First-principles data

r2SCAN+rVV10 run on AgTi4 (I4/mmm), +3% shear strain between [100] and [001] finished: theoretical band gap = 0.00 eV
PBEsol run on AuInTe₂ (P4̄m2) finished: C44 = 21.72 GPa, ν_VRH = 0.364, polycrystalline longitudinal sound velocity = 3.127 km s⁻¹, polycrystalline transverse sound velocity = 1.445 km s⁻¹, Debye temperature derived from elastic moduli = 151.6 K
HSE06 run on TiTa₂N (P4/nmm) finished: electronic density of states near the Fermi level (within about 0.2 eV) = 0.377 states/eV per atom
r²SCAN run on SrAgRhH₆ (F4̄3m) finished: static relative permittivity = 14.3
AM05 run on Ir₈PdPt (P4/m) finished: electronic density of states near the Fermi level (within about 0.4 eV) = 1.058 states/eV per atom
HSE06 run on PbHgSe₂ (R3m) finished: theoretical band gap = 1.07 eV
PET-OMAD-S (machine-learned potential) run on Au5Ag (Cmmm), +0.5% uniaxial strain along [010] finished: average volume per atom = 16.9 Å^3/atom
PBEsol run on BeCuGaTe₃ (Cm) finished: polycrystalline transverse sound velocity = 2.287 km s⁻¹, Debye temperature derived from elastic moduli = 259.1 K
PBEsol run on MnRuZn₄ (P4/mmm) finished: net magnetic moment μ = 0.44 Bohr magnetons per atom
TM run on NaCu₂Ag₃Cl₆ (C2) finished: electron band mass = 0.29 m₀
LDA run on PdAgZn (I4mm) (remark: without LO-TO splitting) finished: highest Γ-point phonon frequency = 216 cm-1
PET-OMat-S (machine-learned potential) run on ZrS (zirconium monosulfide) (P4/nmm) finished: average volume per atom = 18.1 Å^3/atom; vs observed: volume = 19.88 Å³/atom (diffraction)
PET-MAD-S 1.6 (machine-learned potential) run on HfVTi2N4 (Pmm2) finished: average volume per atom = 9.8 Å^3/atom
HSE06 run on Ag₂SnSe₂Te (Cmc2₁) finished: electron band mass = 0.10 m₀
PBEsol run on La₂InGa₃Al₄ (Amm2), uniaxial [001] strain of +0.8% (remark: without LO-TO splitting) finished: highest Γ-point phonon frequency = 292 cm-1
MACE-MPA-0 (machine-learned potential) run on MnPd2Cu (Fm-3m) finished: average volume per atom = 14.3 Å^3/atom
PBEsol run on Ta₃Mn₃Ir₃Al₂Tl (Imm2), -0.75% isotropic strain within the (001) plane finished: strain-induced change in total energy = 1.919 meV per atom, average in-plane stress (tensile positive) = -2.841 GPa
PBEsol run on MgSc₂Pd₃ (P4/mmm), uniaxial [110] strain of +2.4% (remark: without LO-TO splitting) finished: highest Γ-point phonon frequency = 287 cm-1
r²SCAN run on RhPt₂Zn (Cmmm) finished: longest center-to-vertex distance in the Zn coordination polyhedron = 2.758 Å
PET-OMat-S (machine-learned potential) run on Hf₂ZnN (P6₃/mmc) finished: frequency of the lowest Γ-point optical mode (negative values denote imaginary frequencies) = 39.32 cm-1
r2SCAN+rVV10+SOC run on Na₂LiRhCl₆ (R3), uniaxial [0001] strain of +1.6% finished: strain-induced change in total energy = 0.389 meV per atom, uniaxial stress (+ tensile, − compressive) = 0.339 GPa
BEEF-vdW run on La₃Pt₆CuAu₂ (C2/m) (remark: doubtful: it includes the strain energy of another functional's geometry) finished: mixing energy relative to LaPt₂Au and LaPt₂Cu in the P4/mmm structure = 2.663 meV per atom
evGW@r2SCAN run on RbC₂N₂Br (C2/m), under biaxial strain of -2.25% in the (001) plane, other dimensions fixed finished: theoretical E_g (direct) = 9.331 eV
r²SCAN run on CaAg4P2 (Cmmm), -0.8% biaxial strain in the (001) plane finished: unit-cell parameter a = 4.104 Å, b = 14.96 Å, cell parameter along the c axis = 4.157 Å, crystal density = 6.941 g/cm³, mean nearest-neighbour (NN) spacing = 2.572 Å, minimum first-shell distance around Ag = 2.593 Å
r²SCAN run on TiVW₂ (Cmmm) finished: electron-phonon coupling strength λ = 0.700, average distance an electron travels between collisions at 300 K = 4.126 nm
r²SCAN run on ScInGaN3 (P3m1), at 12 GPa finished: frequency of the lowest Γ-point optical mode (negative values denote imaginary frequencies) = 124.3 cm-1, lattice thermal conductivity at 300 K, averaged over x, y and z = 12.43 W m-1 K-1, lattice thermal conductivity κ_⊥ (normal to c) at 300 K = 12.70 W m-1 K-1, c-axis phonon thermal conductivity κ_ph at T = 300 K = 11.91 W m-1 K-1, average lattice thermal conductivity of the isotopically pure crystal at 300 K = 12.49 W m-1 K-1
r2SCAN+SOC run on Hf₃N (P6₃22) finished: E_form = -1.05 eV atom⁻¹
PBEsol+D3 run on CaAu₂AgZn₂ (P3̄m1) finished: E_form = -0.48 eV atom⁻¹
SevenNet-l3i5 (machine-learned potential) run on NaScCdF₆ (P3) finished: E_form = -3.10 eV atom⁻¹
PBEsol run on CsAgHfF6 (P312), +2.25% shear strain between [1-100] and [11-20] finished: frequency of the lowest Γ-point optical mode (negative values denote imaginary frequencies) = 28.58 cm-1
MACE-MPA-0 (machine-learned potential) run on Ta2V2CN3 (Pmm2) (remark: without LO-TO splitting) finished: highest Γ-point phonon frequency = 535 cm-1
BEEF-vdW run on HfSnSe4 (C2/m), on the lattice of HfSnS4 finished: electronic density of states near the Fermi level (within about 0.2 eV) = 0.221 states/eV per atom